Calculated properties

When B2 VRu (space group Pm-3m, no. 221) (+4.5% uniaxial strain along [111]) is calculated with HISS, the cell volume per atom is 13.2 Å³/atom. Measurements on unstrained VRu (Pm-3m) find a volume of 13.37 Å³/atom (diffraction).

We ran rev-vdW-DF2 on Ti2Pt2GeSi (space group R3m) and found that its average electron effective mass is 0.55 m0.